First-principles data

GaB3N3P (space group P3m1, trigonal), at the lattice parameters of AlB3N3P
functional: PBE+D3(BJ)
calculated min. direct gap: 0.764 eV

KYZr2O6 (space group Amm2)
functional: LDA
calculated min. direct gap: 4.027 eV

alpha-quartz GeO2 (space group P3221), +3% biaxial strain in the (0001) plane, other dimensions held
functional: HSE06@PBE
calculated min. direct gap: 5.299 eV
experimental value: unstrained GeO2 (hexagonal, quartz type, P3121): band gap 6.6 eV

W2MoO9 (tungsten molybdenum oxide) (space group Cmmm, orthorhombic), under biaxial strain of +0.8% in the (100) plane
functional: LDA
remark: doubtful: the gap is so narrow that the bands may be crossed or inverted
calculated min. direct gap: 0.854 eV

beta-quartz silica, under biaxial strain of +0.75% in the (10-10) plane
functional: PBE+D3(BJ)
calculated min. direct gap: 5.720 eV
experimental value: unstrained SiO2 (P42/mnm): optical gap 8.75 eV (single crystal, 290 K, optical absorption threshold)

scandium oxide (Sc2O3) (space group C2/m, monoclinic), P = 4 GPa
functional: r²SCAN
calculated min. direct gap: 4.492 eV
experimental value: Sc2O3 (Ia-3) at ambient pressure: band gap 6.0 eV (approximate)

CuAu-ordered GaP0.5As0.5
functional: HSE06
calculated min. direct gap: 1.702 eV
experimental value: GaP0.5As0.5 (alloy, F-43m): smallest direct gap 2.04 eV (polycrystal, 1e+17 carriers per cm³, 300 K, electroreflectance)

Mg2BVO6 (space group R3, rhombohedral)
functional: HSE06
calculated min. direct gap: 4.570 eV

Hf2Sn2TeS3Se4, two-dimensional crystal, strained +1% along both in-plane axes
functional: PBEsol
calculated min. direct gap: 0.219 eV

ScGaN2 (space group P3m1), at 5 GPa
functional: TASK
calculated min. direct gap: 3.573 eV

InB2N3 (space group Cmc21)
functional: PBE0@PBE
calculated min. direct gap: 2.772 eV

cadmium sulfide (CdS), two-dimensional crystal
functional: PBE0@PBE
calculated min. direct gap: 3.924 eV

SnMgO2 (tin magnesium oxide), two-dimensional crystal
functional: PBE
calculated min. direct gap: 3.151 eV

titanium orthosilicate (TiSiO4) (space group P2, monoclinic), uniaxially strained by -3.6% along [010]
functional: HSE06
calculated min. direct gap: 5.396 eV

Ca2PbF6 (calcium lead fluoride) (space group P-3m1, trigonal), under biaxial strain of +1% in the (11-20) plane
functional: HSE06@PBE
calculated min. direct gap: 6.299 eV

antifluorite potassium selenide (space group Fm-3m, cubic), at the lattice parameters of K2S
functional: PBEsol0
calculated min. direct gap: 4.057 eV

Ta3N5 (space group Cmcm), -3.6% biaxial strain in the (001) plane
functional: HSE06@PBE
calculated min. direct gap: 2.661 eV

Sn2GeSiO8 (space group Cmm2, orthorhombic), under biaxial strain of +3% in the (010) plane
functional: HSE03
calculated min. direct gap: 2.060 eV

2H-WSSe, under biaxial strain of +2% in the (0001) plane
functional: r²SCAN
calculated min. direct gap: 1.588 eV
experimental value: WSSe (alloy, P63/mmc): optical gap 1.77 eV (1 layer, micro-photoluminescence peak)

InGaAlN3 (indium gallium aluminum nitride) (space group P3m1, trigonal), under biaxial strain of -0.75% in the (0001) plane
functional: HSE06@PBE
calculated min. direct gap: 1.799 eV

ordered Sc0.5In0.5N (space group Pmn21, orthorhombic), uniaxially strained by +1.6% along [001]
functional: B3PW91
calculated min. direct gap: 2.855 eV

Pb2GeSiO8 (space group Pm, monoclinic)
functional: HSE06
remark: doubtful: the step to a band edge, which was taken from another method's bands, may not hold here
calculated min. direct gap: 1.321 eV

aluminum nitride (AlN) (space group F-43m, cubic)
functional: SCAN
calculated min. direct gap: 4.841 eV
experimental value: AlN (F-43m): smallest direct gap 5.93 eV (film, spectroscopic ellipsometry)

RbNaH2O2 (space group Pm, monoclinic)
functional: LDA
calculated min. direct gap: 2.321 eV